rhombohedral KNbO3 (R3m) / r2SCAN / cell volume per atom 13.0 Å³/atom; vs observed: KNbO3 (P4mm): volume = 12.98 Å³/atom (diffraction)
Li6PAs (P-6m2), +4.5% biaxial strain in the (10-10) plane / PET-MAD-S 1.6 (machine-learned potential) / cell volume per atom 16.6 Å³/atom